We ran r2SCAN+rVV10 on tetragonal LaBi14TcO8Se16 (space group P4mm) and found that its V/N is 24 Å^3/atom. We ran DFT (r2SCAN) on tetragonal SrRuH8 (space group I-4m2) and found that its V/N is 9 Å^3/atom. We ran DFT (r2SCAN) on LaZr3N5 (space group Cmcm) and found that its V/N is 14 Å^3/atom. We ran r2SCAN+rVV10 on hexagonal ordered In0.5Ga0.5Se (space group P63mc) and found that its V/N is 27 Å^3/atom. We ran DFT (r2SCAN) on tetragonal Mn2FeRh4Sb (space group I41/amd) and found that its V/N is 15 Å^3/atom. We ran HSE06+D3 on monoclinic Bi2O(SeO3)(SeO4) (space group C2/c) and found that its V/N is 14 Å^3/atom. We ran r2SCAN+rVV10 on In3SbAs2 (space group Cmc21) and found that its V/N is 30 Å^3/atom. We ran r2SCAN+rVV10 on cubic Ca4N2Se (space group Fd-3m) and found that its V/N is 22 Å^3/atom. When CaPt2Ga2 (space group I4/mmm) is calculated with DFT (r2SCAN), the V/N is 18 Å^3/atom. We ran DFT (r2SCAN) on Ni2P (space group P-62m) and found that its V/N is 11 Å^3/atom. Experimentally, it has a volume of 11.17 Å³/atom (diffraction). When monoclinic Ag20Bi3TcOF31 (space group Cm) is calculated with DFT (r2SCAN), the V/N is 15 Å^3/atom. When Chevrel-phase MgMo3Se4 (space group P-1) is calculated with DFT (r2SCAN), the V/N is 21 Å^3/atom. We ran DFT (r2SCAN) on triclinic La16CuAu23Al7I (space group P1) and found that its V/N is 24 Å^3/atom. When Pt4Te7 (space group P3m1) is calculated with r2SCAN+rVV10, the V/N is 27 Å^3/atom. We ran r2SCAN+rVV10 on trigonal CsLiCuBi (space group P-3m1) and found that its V/N is 33 Å^3/atom. We ran r2SCAN+rVV10 on HfW3Cl10 (space group Pnnm) and found that its V/N is 34 Å^3/atom. We ran DFT (r2SCAN) on Hf26Ru27Cu (space group Pm-3m) (no spin) and found that its V/N is 17 Å^3/atom. We ran hybrid DFT (HSE06) on Li3I2Br (space group Cmc21) and found that its V/N is 30 Å^3/atom. We ran DFT (r2SCAN) on monoclinic K4Mg2OSe3 (space group Cm) and found that its V/N is 27 Å^3/atom. We ran DFT (r2SCAN) on KLiNb2O4 (space group P63/mmc) and found that its V/N is 11 Å^3/atom. When Nb6BiTe (space group P4/nmm) is calculated with DFT (r2SCAN), the V/N is 21 Å^3/atom. We ran DFT (r2SCAN) on rhombohedral ordered Ba1.5Sr1.5ScIrO6 (space group R32) and found that its V/N is 15 Å^3/atom. We ran DFT (r2SCAN) on hexagonal CoRu3 (space group P63/mmc) and found that its V/N is 13 Å^3/atom. When cubic Sc17Co8Ga7 (space group Fm-3m) is calculated with DFT (r2SCAN), the V/N is 18 Å^3/atom. We ran r2SCAN+U on Ni2SiO4 (space group Pnma) and found that its V/N is 10 Å^3/atom. Experimentally, it has a volume of 10.11 Å³/atom (diffraction). When TaO(BO3) (space group Imma) is calculated with r2SCAN+rVV10, the V/N is 13 Å^3/atom. When TaO(BO3) (I41/amd) is measured, the volume is 8.82 Å³/atom (diffraction). We ran DFT (r2SCAN) on YZr36Ni11N12 (space group Pmm2) and found that its V/N is 16 Å^3/atom. We ran hybrid DFT (HSE06) on alpha-SrHPO4 (space group P-1) and found that its V/N is 12 Å^3/atom. We ran DFT-PBEsol on hexagonal Ti4Au2SiC2 (space group P63/mmc) and found that its V/N is 14 Å^3/atom. When monoclinic BeAs2O6 (space group C2/c) is calculated with r2SCAN+rVV10, the V/N is 13 Å^3/atom. When Cs2Zn3Se4 (space group Ibam) is calculated with r2SCAN+rVV10, the V/N is 28 Å^3/atom. We ran r2SCAN+rVV10 on tetragonal NaW3Si6 (space group P4/mmm) and found that its V/N is 15 Å^3/atom.